DFT results

| crystal | symmetry | system | theory | remark | result | measured |
|---|---|---|---|---|---|---|
| As$_4$Se$_2$S$_3$ | C2/c | - | r²SCAN+rVV10 | doubtful | hole mass (harmonic mean over directions) 0.646 m_e | - |
| GaB$_2$NAs$_2$ | P3m1 | - | SevenNet-0 (machine-learned potential) | - | volume 13.7 Å³/atom | - |
| LiCa$_5$Ag$_5$Sn | Imm2 | - | GAM | - | density of states within about 0.4 eV of the Fermi level 0.542 states/eV per atom | - |
| Fe$_2$Pt$_7$ | P$\bar{6}$2m | - | PET-OMat-S (machine-learned potential) | - | volume 15.1 Å³/atom | - |
| Ba$_2$IrS$_6$ | Fm$\bar{3}$m | - | DFT-PBEsol | - | density of states within about 0.2 eV of the Fermi level 1.068 states/eV per atom | - |
| Pb$_2$ZrTiO$_6$ | Fm$\bar{3}$m | - | MACE-MPA-0+D3(BJ) (machine-learned potential) | - | volume 13.4 Å³/atom | - |
| V$_4$S$_2$Te$_3$Se$_3$ | Pm | - | DFT (LDA) | - | net magnetic moment 0.23 μB/atom | - |
| VAg$_3$ | Pm$\bar{3}$m | - | DFT (LDA) | - | net magnetic moment 0.84 μB/atom | - |
| ordered AlSb$_{0.5}$As$_{0.5}$ | P$\bar{6}$m2 | - | DFT-PBEsol | - | volume 20.5 Å³/atom | - |
| TaNbSe | P4mm | - | HSE06+D3(BJ) | - | volume 17.3 Å³/atom | - |
| Zr$_2$Ir$_2$Al$_3$Ga | Cm | biaxially strained by +3% in the (010) plane | DFT-PBEsol | - | volume 17.1 Å³/atom | - |
| Nb$_4$O$_5$ | P4$_2$/nmc | - | DFT-PBEsol | - | volume 11.6 Å³/atom | volume = 11.83 Å³/atom (diffraction) |
| Sr2Zn4GeSi3 | P-4m2 | +2% biaxial strain in the (001) plane | sX-LDA | - | density of states within about 0.2 eV of the Fermi level 0.212 states/eV per atom | - |
| NbWSe$_5$ | P2$_1$/m | biaxially strained by +0.8% in the (100) plane | r²SCAN+rVV10 | - | volume 22.2 Å³/atom | - |
| cubic double perovskite ScPb$_2$TaO$_6$ | - | P = 6 GPa | MVS | - | hole mass (harmonic mean over directions) 0.447 m_e | - |
| ordered WGe$_{0.5}$Sn$_{1.5}$ | Cm | - | DFT-PBEsol | - | density of states within about 0.2 eV of the Fermi level 0.310 states/eV per atom | - |
| GdCu$_2$ | Imma | biaxially strained by +1.5% in the (001) plane | DFT-HSE06 | - | density of states within about 0.2 eV of the Fermi level 0.535 states/eV per atom; spin polarisation near the Fermi level 8.28 %; largest spin moment on one atom 7.188 μB | - |
| rocksalt TiC | Fm$\bar{3}$m | +1% uniaxial strain parallel to [110] | TM | - | density of states within about 0.2 eV of the Fermi level 0.145 states/eV per atom; energy relative to the unstrained cell 1.248 meV/atom; uniaxial stress, positive in tension 4.344 GPa | - |
| CdAuP | P63/mmc | on the lattice of CaAuP | HSEsol | - | computed band gap 0.00 eV | - |
| CdNbF$_6$ | Fm$\bar{3}$m | fixed PbNbF$_6$ cell | MS1 | doubtful: the average over energy may be far from the value at the Fermi level itself, and can even change the other way | density of states within about 0.2 eV of the Fermi level 1.595 states/eV per atom | - |
| IrNi5 | Cmmm | - | rMS-RPBEl | - | net magnetic moment 0.67 μB/atom | - |
| CuAl$_6$Sb$_2$ | P$\bar{6}$2m | - | DFT-PBEsol | - | formation energy 0.08 eV/atom | - |
| Ta2Co7 | C2/m | - | DFT-r2SCAN | - | net magnetic moment 1.02 μB/atom | - |
| In4Ga2Se5S | P3m1 | at 4 GPa | GLLB-SC | - | hole mass (harmonic mean over directions) 0.227 m_e | - |